First-principles data

We ran DFT-r2SCAN on TiGeSb [P4/nmm] and found that its volume is 18.8 Å³ per atom. As measured, TiGeSb (P4/nmm) has a volume of 18.76 Å³/atom (295 K, diffraction). We ran r2SCAN+rVV10 on KSi2N4H3 [P21, #4] and found that its volume is 10.6 Å³ per atom. We ran DFT-PBEsol on TaO5As [P4/n, #85] and found that its volume is 12.4 Å³ per atom. We ran DFT-r2SCAN on Pd5Ba4P3 [P1, #1] and found that its volume is 25.9 Å³ per atom. When LaThPbSb [R3m] is calculated with DFT-r2SCAN, the volume is 34.6 Å³ per atom. When Cu2DySi2 [I4/mmm, #139] is calculated with DFT-r2SCAN, the volume is 15.5 Å³ per atom. When 2H-YCuO2 [P63/mmc] is calculated with BEEF-vdW, the volume is 15.9 Å³ per atom. We ran DFT-PBE on beta-molybdenum digermanide [I4/mmm, #139] and found that its volume is 15.4 Å³ per atom. In the lab, MoGe2 (Pnma) shows a volume of 15.65 Å³/atom (diffraction). When CdP2H6I2 [C2/m, #12] is calculated with r2SCAN+rVV10, the volume is 19.3 Å³ per atom. We ran HSE06+D3 on NbOF3 [Imm2] and found that its volume is 13.2 Å³ per atom. We ran DFT-r2SCAN on Sc2Ir5GeB2 [P4/mbm] and found that its volume is 13.4 Å³ per atom. We ran DFT-r2SCAN on LiBrO3 [P213, #198] and found that its volume is 12.6 Å³ per atom. We ran DFT-PBE on Hg7Tl2Te10 [P-4m2, #115] and found that its volume is 37.8 Å³ per atom. We ran rev-vdW-DF2 on AuSrI [R-3m, #166] and found that its volume is 35.4 Å³ per atom. We ran r2SCAN+rVV10 on actinium oxybromide (AcOBr) [P4/nmm, #129] and found that its volume is 23.0 Å³ per atom. Measurements on AcOBr (P4/nmm) find a volume of 22.62 Å³/atom (diffraction). We ran r2SCANh on Mn8Sr8O21 [P2/m, #10] and found that its volume is 12.1 Å³ per atom. We ran r2SCAN+rVV10 on TaCuPbS4 [I-4, #82] and found that its volume is 23.0 Å³ per atom. We ran DFT-r2SCAN on CaTlP3O9 [P-6c2, #188] and found that its volume is 15.5 Å³ per atom. When Mg2Lu Laves phase is calculated with DFT-r2SCAN, the volume is 24.7 Å³ per atom. We ran r2SCAN+rVV10 on TlRh3B2 [R-3m, #166] and found that its volume is 13.4 Å³ per atom. When Hg5Pd3Cs2 [R-3m, #166] is calculated with DFT-r2SCAN, the volume is 29.2 Å³ per atom. We ran r2SCAN+rVV10 on KNb(BO3)2 [R-3] and found that its volume is 12.2 Å³ per atom. We ran DFT-PBE on PdLa [Cmcm, #63] and found that its volume is 25.9 Å³ per atom. When PtBaRaK [P3m1, #156] is calculated with DFT-PBEsol, the volume is 50.6 Å³ per atom.